{"compound": "PdAg2O2", "space_group": "Immm", "system": "based on the r2SCAN crystal structure", "method": "B3LYP", "computed minimum vertical gap between the valence and conduction bands [eV]": 2.61}
{"compound": "inverse spinel magnesium ferrite", "space_group": "Imma", "method": "HSEsol", "computed minimum vertical gap between the valence and conduction bands [eV]": 3.03}
{"compound": "sodium metasilicate", "space_group": "Cmc2_1", "method": "HSE06", "computed minimum vertical gap between the valence and conduction bands [eV]": 5.96}
{"compound": "CsCdAuS2", "space_group": "Cmme", "system": "on the r2SCAN+rVV10 structure", "method": "GLLB-SC", "computed minimum vertical gap between the valence and conduction bands [eV]": 4.26}
{"compound": "orthorhombic silicon diselenide", "system": "structure from r2SCAN with the rVV10 vdW correction", "method": "r²SCANh", "computed minimum vertical gap between the valence and conduction bands [eV]": 2.86}
{"compound": "In2BP3O12", "space_group": "P6_3/m", "system": "based on the r2SCAN crystal structure", "method": "G₀W₀@r²SCAN", "computed minimum vertical gap between the valence and conduction bands [eV]": 7.51}
{"compound": "chalcopyrite ZnSnAs2", "space_group": "I-42d", "system": "on the r2SCAN+rVV10 structure", "observed": "band gap = 0.73 eV (chalcopyrite, 300 K)", "method": "QSGW", "computed minimum vertical gap between the valence and conduction bands [eV]": 0.93}
{"compound": "marcasite-type osmium diantimonide", "system": "based on the r2SCAN crystal structure", "method": "DD-r²SCANH with spin-orbit coupling", "computed minimum vertical gap between the valence and conduction bands [eV]": 1.17}
{"compound": "sulvanite VCu3S4", "space_group": "P-43m", "system": "based on the r2SCAN crystal structure", "method": "mTASK", "computed minimum vertical gap between the valence and conduction bands [eV]": 1.71}
{"compound": "iron(II) aluminate spinel", "method": "PBE+U", "computed minimum vertical gap between the valence and conduction bands [eV]": 2.98}
{"compound": "matlockite-type BaClF", "space_group": "P4/nmm", "method": "r²SCAN0", "computed minimum vertical gap between the valence and conduction bands [eV]": 7.88}
{"compound": "VLaI5O16", "space_group": "P2_1/c", "method": "B3LYP", "computed minimum vertical gap between the valence and conduction bands [eV]": 3.99}
{"compound": "defect chalcopyrite mercury thiogallate", "system": "based on the r2SCAN crystal structure", "observed": "smallest direct gap = 2.85 eV (single crystal, 300 K, approximate, onset of direct transitions, Schottky barrier photosensitivity spectrum)", "method": "G₀W₀@r²SCAN", "computed minimum vertical gap between the valence and conduction bands [eV]": 3.03}
{"compound": "triclinic zinc molybdate", "observed": "optical gap = 3.96 eV (roughly, as the cut-off of a 2 mm thickness, at an unstated temperature, by optical transmission, on a single crystal)", "method": "RPBE", "remark": "it relaxed far from the starting structure", "computed minimum vertical gap between the valence and conduction bands [eV]": 3.63}
{"compound": "CdCl2-type cobalt dichloride", "space_group": "R-3m", "system": "using the Hubbard-U-corrected r2SCAN-rVV10 structure", "observed": "optical gap = 3.35 eV (single crystal, charge-transfer absorption edge)", "method": "CAM-B3LYP", "computed minimum vertical gap between the valence and conduction bands [eV]": 7.28}
{"compound": "Ba4Ge3S9Cl2", "space_group": "P6_3", "system": "structure from r2SCAN with the rVV10 vdW correction", "observed": "band gap = 2.91 eV (hexagonal)", "method": "PBEsol-1/2", "computed minimum vertical gap between the valence and conduction bands [eV]": 3.38}